NaNpO2(CO3) (Pmn21): calculated and measured properties

Volume. Calculations give 14.22 Å³/atom with r²SCAN+U, 14.21 Å³/atom with r2SCAN, 14.36 Å³/atom with PBEsol, 14.94 Å³/atom with MACE-MPA-0 (machine-learned potential) and 14.97 Å³/atom with PET-OMat-S (machine-learned potential). Experiment gives 14.16 Å³/atom (diffraction).

Formation energy. Calculations give -2.202 eV/atom with PBEsol, -2.393 eV/atom with MACE-MPA-0 (machine-learned potential), -2.465 eV/atom with r2SCAN and -2.479 eV/atom with r²SCAN+U. In the lab it is -1886 kJ/mol, or -2.443 eV/atom (formation enthalpy, 298.15 K, solution calorimetry in 1.00 M HCl).